Calculated properties

r2SCAN0 predicts that Pb₂V₂O₅(SeO₃)₂ in P1̄ has a mean atomic volume of 14.0 Å3/atom. As measured, it has a volume of 14.04 Å³/atom (293 K, diffraction).

rVV10 gives Ti₂InC MAX phase a mean atomic volume of 15.4 Å3/atom.

BEEF-vdW gives RbSb in P2₁2₁2₁ a mean atomic volume of 46.1 Å3/atom. As measured, RbSb (P212121) has a volume of 42.17 Å³/atom (diffraction).

DFT (LDA) predicts that jalpaite Ag₃CuS₂ has a mean atomic volume of 16.4 Å3/atom. When it is measured, the volume is 18.41 Å³/atom (diffraction).

revPBE gives scheelite lithium lutetium fluoride a mean atomic volume of 12.4 Å3/atom.

DFT-r2SCAN gives PrScO3 in Pnma a mean atomic volume of 13.1 Å3/atom. Experimentally, it has a volume of 13.01 Å³/atom (298 K, diffraction).

PBE+D3 gives C14 ScMn2 in P63/mmc a mean atomic volume of 13.6 Å3/atom.

optB86b-vdW gives chalcopyrite CuGaTe2 in I-42d a mean atomic volume of 27.6 Å3/atom.

r2SCAN+rVV10 gives LaAl in Cmcm a mean atomic volume of 26.2 Å3/atom.

r2SCAN0 predicts that InAs (indium arsenide) has a mean atomic volume of 27.9 Å3/atom. In experiments on it, the volume is 27.79 Å³/atom (diffraction).

r2SCANh gives B1 lanthanum phosphide a mean atomic volume of 28.0 Å3/atom. When it is measured, the volume is 27.34 Å³/atom (diffraction).

revPBE+D3 gives Bi₂O₂Se (bismuth oxyselenide) in I4/mmm a mean atomic volume of 18.2 Å3/atom. Experiment gives it a volume of 18.49 Å³/atom (diffraction).

HSE06+D3 gives malayaite (CaSnSiO₅) a mean atomic volume of 12.0 Å3/atom. When it is measured, the volume is 12.17 Å³/atom (diffraction).

rVV10 predicts that Mn2Mo3O8 in P63mc has a mean atomic volume of 11.7 Å3/atom. When it is measured, the volume is 11.50 Å³/atom (diffraction).

DFT-PBE predicts that zircon-type gadolinium vanadate has a mean atomic volume of 14.1 Å3/atom. In experiments on it, the volume is 13.86 Å³/atom (293 K, diffraction).

DFT (LDA) gives CdSb (cadmium antimonide) in Pbca a mean atomic volume of 27.4 Å3/atom. Measurements on it find a volume of 28.46 Å³/atom (diffraction).

PET-OMATPES (a learned potential that was trained on r2SCAN), at its own relaxed structure and not DFT's gives B2 RhGa a mean atomic volume of 13.6 Å3/atom. Experimentally, it has a volume of 13.55 Å³/atom (diffraction).

r2SCANh gives WOF₄ (tungsten oxytetrafluoride) in P1̄ a mean atomic volume of 14.7 Å3/atom. Measurements on WOF4 (C2/m) find a volume of 14.86 Å³/atom (diffraction).

BLYP gives MnSiO3 in P21/c a mean atomic volume of 15.3 Å3/atom. In the lab, MnSiO3 (P21/c) shows a volume of 11.39 Å³/atom (diffraction).

rev-vdW-DF2 predicts that yttrium orthoaluminate perovskite has a mean atomic volume of 10.3 Å3/atom. In the lab, YAlO3 (P63/mmc) shows a volume of 12.34 Å³/atom (diffraction).

r2SCANh gives InCl₃ (indium(III) chloride) in C2/m a mean atomic volume of 28.0 Å3/atom.

DFT (LDA) predicts that Cs in Im-3m has a mean atomic volume of 95.7 Å3/atom. Experiment gives it a volume of 110.45 Å³/atom (5 K, diffraction).

r2SCANh predicts that Ni31Si12 in P321 has a mean atomic volume of 10.5 Å3/atom. Experimentally, it has a volume of 11.01 Å³/atom (diffraction).

PBE0 predicts that monoclinic tungsten trioxide in P2₁/c has a mean atomic volume of 13.9 Å3/atom. Experimentally, it has a volume of 13.22 Å³/atom (diffraction).